According to r2SCAN+rVV10, monoclinic Bi2 Te3 (C2/m) has a hole effective mass at 43° from the c axis of 0.19 m_0, an effective hole mass along a direction tilted 43° from the normal to the b–c plane of 0.77 m_0 and an effective hole mass parallel to b of 1.2 m_0. As measured, Bi2 Te3 (rhombohedral, quintuple-layer structure, R-3m) has a hole mass of 0.08 m_e (in the basal plane, cyclotron resonance).
According to r²SCAN, FeZn2 (Cmcm) has an average Bader volume per Fe atom of 12.4 Å³ and an average Bader volume per Zn atom of 13.4 Å³.
According to r²SCAN, monoclinic Au1 Bi2 Pd2 (C2/m) has an absorptive part of the interband relative permittivity at 0.5 eV of 88, an absorptive part of the interband relative permittivity at 0.75 eV of 55, an absorptive part of the interband relative permittivity at 1 eV of 44, an absorptive part of the interband relative permittivity at 1.25 eV of 34, an absorptive part of the interband relative permittivity at 1.5 eV of 30 and an absorptive part of the interband relative permittivity at 2 eV of 24.
At the r2SCAN+U+rVV10 level, cubic Br12 Cr3 Cs4 Na1 (Im-3m) shows an EFG tensor eigenvalue V_zz for Cs of 0.27 ×10²¹ V/m², an EFG asymmetry parameter η at the Cs site of 0.00, a magnitude of C_Q(Cs) of 0.022 MHz, a max. NQR freq. (Cs) of 0.005 MHz, an EFG tensor eigenvalue V_zz for Na of 0.00 ×10²¹ V/m² and an EFG tensor eigenvalue V_zz for Cr of 2.18 ×10²¹ V/m².
At the HSE06 level, tetragonal Al1 Cu1 Ge1 Te4 (I-4) shows a calculated direct band gap of 1.33 eV, a bandgap calculated with spin–orbit coupling (SOC) of 0.53 eV and a calculated smallest same-k valence-to-conduction gap with SOC of 1.05 eV.
According to r²SCAN, monoclinic Ca2 Ga1 O6 Ru1 (P21/c) has an energy above the convex hull of 0.0 meV/atom, an atomization energy per atom of 5.34 eV per atom and a ρ_calc of 5.18 g/cc.
At the r²SCAN level, tetragonal Ag5 Ca2 Mg1 (I4/mmm) shows a shear elastic modulus of 22.0 GPa, an E of 58.5 GPa, a Poisson ratio (ν) of 0.33, a ρ_calc of 6.31 g/cc, a bulk modulus of 56.3 GPa and an A_U of 3.0.
According to r²SCAN, tetragonal Li2 O4 Sn1 Sr1 (I-42m) has a VB1–VB2 splitting of 0.00 eV.